Crystal	Symmetry	System	Theory	Result	lab value
In2CrAsTe3	R3m	-	DFT (r2SCAN)	density 5.72 g/cm³; energy above competing phases 28 meV/atom; cohesive energy 2.98 eV/atom	-
Ba2LuNbO6	I4/m	-	hybrid DFT (HSE06)	calculated least direct gap 4.64 eV; density 7.22 g/cm³	-
MnTcBr₆	Imm2, No. 44	-	r2SCAN+U+rVV10	largest atomic moment 4.45 μB; magnetisation 0.00 T; lead of parallel spins over the best other order -76 meV per magnetic atom	-
KPF₆	Immm, No. 71	-	DFT (r2SCAN)	energy of formation -3.0 eV per atom	KPF6 (phase not stated): formation enthalpy = -2350.6 kJ/mol
Pb3PO2F7	Pm	-	r2SCAN+rVV10	volume 14 Å³ per atom	-
HfZrFe4	F-43m	transition: Curie	PBE force theorem	Curie-Weiss temperature by the force theorem 1285 K; magnon bandwidth by the force theorem 534 meV; spin-wave stiffness by the force theorem 573 meV Å²	-
ThTa2N4	Pmm2	-	DFT (r2SCAN)	net moment 0.0 μB per atom	-
Ba2NdZn6	Imma	-	DFT (r2SCAN)	energy of formation -0.3 eV per atom	-
ZrPt	P6₃/mmc, No. 194	-	DFT (PBE)	volume 21 Å³ per atom	ZrPt (Pm-3m): volume = 18.13 Å³/atom (diffraction)
NiCN₂	P6₃/mmc, No. 194	-	DFT (r2SCAN)	energy of formation 0.0 eV per atom	-
V₂Os	I4/mmm, No. 139	-	r2SCAN+rVV10	volume 13 Å³ per atom	-
Zn₂FeO₃	I4̄m2, No. 119	start: HSE06	spin-polarised G0W0 from HSE06 (with PBEsol+U's spin-orbit coupling added)	band gap by G0W0 from HSE06 with spin-orbit coupling 1.46 eV; splitting of the conduction edge between the spins by G0W0 from HSE06 with spin-orbit coupling 0.00 eV; margin from the conduction edge up to the lowest empty d level by G0W0 from HSE06 with spin-orbit coupling 3.19 eV	-
RbCd2Zn2Sb3	P4mm	-	r2SCAN+rVV10	shear modulus 9 GPa; Young's modulus 25 GPa	-
Pt5Si2	I4/m	-	DFT (r2SCAN)	density 15.54 g/cm³; energy above competing phases -12 meV/atom; cohesive energy 6.08 eV/atom; states at Fermi level 0.28 per eV per atom	-
CsNi2As2	I4/mmm	-	r2SCAN+rVV10	energy of formation -0.5 eV per atom	-
CuS	F4̄3m, No. 216	-	DFT (PBE)	energy of formation -0.2 eV per atom	CuS (hexagonal, P63/mmc): formation enthalpy = -52.3 kJ/mol (298 K)
TiAsSe	P4/nmm, No. 129	-	r2SCAN+rVV10	energy of formation -0.9 eV per atom	-
PrSiB3	Cmmm	-	DFT (PBE)	bulk modulus 140 GPa	-
Ta₂VRe₃	P6₃/mmc, No. 194	-	DFT (r2SCAN)	calculated band gap 0.0 eV	-
LiNiO₂	Cc, No. 9	-	a test of r2SCAN's magnetic order (no splitting calculated)	mean altermagnetic splitting in HSE06 0.000 eV	-
CaPt₂Be	P6₃/mmc, No. 194	-	r2SCAN+rVV10	density 10.35 g/cm³; cohesive energy 5.24 eV/atom; states at Fermi level 0.35 per eV per atom	-
CaLa₂Co₆	I4₁/amd, No. 141	-	DFT (PBE)	volume 16 Å³ per atom	-
SiAs₂	P4̄, No. 81	-	r2SCAN+rVV10	calculated band gap 0.0 eV	-
Cs₂Be₂O₃	P6/mmm, No. 191	-	DFT (r2SCAN)	energy of formation -2.2 eV per atom	-
CoMn₂F₆	C2/c, No. 15	-	r2SCAN+U	energy of formation -2.7 eV per atom	-
YPt₂B₂	C2/c, No. 15	no spin	DFT (PBE)	bulk modulus 174 GPa	-
LiAgCrF₆	C2/c, No. 15	element: Cr	r2SCAN+U+V	mean U by linear response in r2SCAN 5.78 eV; mean V to the ligands by linear response in r2SCAN 1.41 eV	-
Ba₂CrNpO₆	Fm3̄m, No. 225	-	r2SCAN+U	volume 14 Å³ per atom	-
CsNiO2	P-1	-	r2SCAN+U	energy of formation -1.2 eV per atom	-
KMnF4	C2/m	-	r2SCAN+U+rVV10	density 3.21 g/cm³	-
δ-Ni₂Si	-	-	DFT (r2SCAN)	spin polarisation of the current, negative for the minority spin 0.0 %	-
rock-salt MnN	Fm3̄m, No. 225	-	DFT (r2SCAN)	lead of parallel spins with both orders on one structure -123.6 meV per magnetic atom; change of the lead of parallel spins for each 1% more volume 1.31 meV per magnetic atom; excess volume of parallel spins over the opposed order 0.57 %; size of the moments with parallel spins over that in the opposed order 1.00	-